Calculated properties

Crystal  Space group  Case  Method  Remark  Result  lab value
EuIr2Si2  I4/mmm  -  r²SCAN+D3  -  formation energy -1.08 eV/atom  -
mercurous sulphate (Hg2SO4)  P2/c  -  PBE0  -  calculated electronic band gap 4.08 eV  -
boron carbide (B4C)  Cm  -  BLYP  -  bulk modulus K 227 GPa  B4C (R-3m): bulk modulus 253.7 GPa (298 K)
tetragonal erbium orthophosphate  -  -  optB88-vdW  -  formation energy -3.25 eV/atom  formation enthalpy -1985 kJ/mol (powder, 298 K, oxide-melt drop solution calorimetry)
barium hexaferrite (BaFe12O19)  -  -  PBE+D3  D3 may have made this false  length of lattice vector a 5.838 Å; cell length c 23.066 Å  a = 5.88, c = 23.2 Å (magnetoplumbite (M type), 298 K)
strontium germanate (SrGeO3)  Pm-3m  at the r2SCAN geometry  AFQMC  in a supercell of 10 atoms, carried to the infinite crystal by the RPA  cell volume per atom 11.0 Å³ per atom  SrGeO3 (C2/c): volume 15.91 Å³/atom (293 K, diffraction)
Ru2Si2U  I4/mmm  -  optB86b-vdW  -  length of lattice vector a 4.134 Å; cell length c 9.514 Å  a = 4.121 Å (ThCr2Si2 type)
TbVO4  I41/amd  -  optB86b-vdW  -  length of lattice vector a 7.166 Å; cell length c 6.299 Å  a = 7.179, c = 6.324 Å (zircon)
chlorargyrite (silver(I) chloride)  -  -  rVV10  -  bulk modulus K 51 GPa  bulk modulus 44 GPa (adiabatic)
chromium metal (Cr)  Im-3m  -  BLYP  -  stiffness matrix element C33 385 GPa; stiffness matrix element C44 79.0 GPa; stiffness matrix element C66 79.0 GPa  C44 99 GPa (bcc, 298 K)
yttrium disilicide (YSi2)  P6/mmm  -  GGA-PBEsol  -  cell volume per atom 18.6 Å³ per atom  volume 17.71 Å³/atom (diffraction)
tantalum(V) nitride (Ta3N5)  Cmcm  at the r2SCAN geometry  HSE06 with spin-orbit coupling  -  calculated Eg (direct) 2.48 eV  -
barium azide (Ba(N3)2)  P2_1/m  -  revPBE  -  low-frequency dielectric constant 9.7  static permittivity 7.7
EuB6  Pm-3m  -  GGA-PBEsol  -  bulk modulus K 159 GPa  bulk modulus 157 GPa (single crystal, 298 K, X-ray compression)
chalcopyrite copper indium telluride  -  -  vdW-DF3-opt2  -  stiffness matrix element C33 61.8 GPa; stiffness matrix element C44 26.0 GPa; stiffness matrix element C66 26.6 GPa  -
NaInTe2  I4/mcm  -  GGA-PBE  -  length of lattice vector a 8.419 Å; cell length c 7.274 Å  a = 8.33, c = 7.27 Å